Q: What does WC give for Zr2CN in P-3m1 (1 + 1 superlattice)?
A: The N(E) within ~0.4 eV of EF is 0.337 states/eV per atom.

Task: estimate the PBE+D3(BJ) result for a freestanding sheet of SnZnSe₂ (untwisted bilayer, Se facing a hollow of the other layer).
Answer: theoretical lowest direct band-gap energy E_dir 0.812 eV

Q: What does DFT-LDA give for a freestanding sheet of Bi₂SeTe₂ (parallel-stacked bilayer, Te on top of Se) (remark: doubtful)?
A: The ionisation energy is 5.76 eV.

Q: What does GGA-PBEsol give for KLiNb₂O₆ in R3 (remark: doubtful: the cell is unstable against strain in DFT)?
A: The elastic constant C11 is 120.3 GPa, the elastic constant C12 is 31.39 GPa, the elastic constant C13 is 23.89 GPa, the elastic constant C33 is 181.1 GPa and the elastic constant C44 is -89.97 GPa.

Task: estimate the GGA-PBEsol result for ScVGaAs in Pmn2₁.
Answer: volume per atom 16.1 Å3/atom

As measured, BaAgBi (P63/mmc) has a volume of 32.17 Å³/atom (293 K, diffraction).
Q: What does PET-MAD-S 1.6 (machine-learned potential) give for BaAgBi in P6₃/mmc?
A: The volume per atom is 33.4 Å3/atom.

Q: What does optB88-vdW give for PtNiGe₂ in Pmn2₁?
A: The N(E) within ~0.4 eV of EF is 0.351 states/eV per atom.

Task: estimate the MACE-MPA-0 (machine-learned potential) result for Mg₂Zn₂SSe₂Te in Fmm2 (1/1 superlattice).
Answer: VRH shear modulus G 19.40 GPa, isotropic Young's modulus in the Voigt–Reuss–Hill (VRH) scheme 51.34 GPa and highest Γ-point phonon frequency of the simulation cell 299.4 cm-1

Task: estimate the GGA-PBEsol result for CoNiP₂ in P3̄m1.
Answer: N(E) within ~0.4 eV of EF 0.591 states/eV per atom

Q: What does GGA-PBEsol give for TaSnC₂ in P6₃mc?
A: The volume per atom is 15.1 Å3/atom.

Q: What does GGA-PBE give for MnFeCo₆ in Pmm2 (2/2 superlattice) (remark: doubtful)?
A: The mean separation ⟨d⟩ between manganese and its 12 closest neighbors is 2.484 Å.

Task: estimate the GGA-PBE result for a freestanding sheet of ordered In₀.₅Ga₀.₅O (bilayer, 180° twist, O on top of O) (remark: doubtful: the smearing may have much effect on the result).
Answer: theoretical lowest direct band-gap energy E_dir 0.921 eV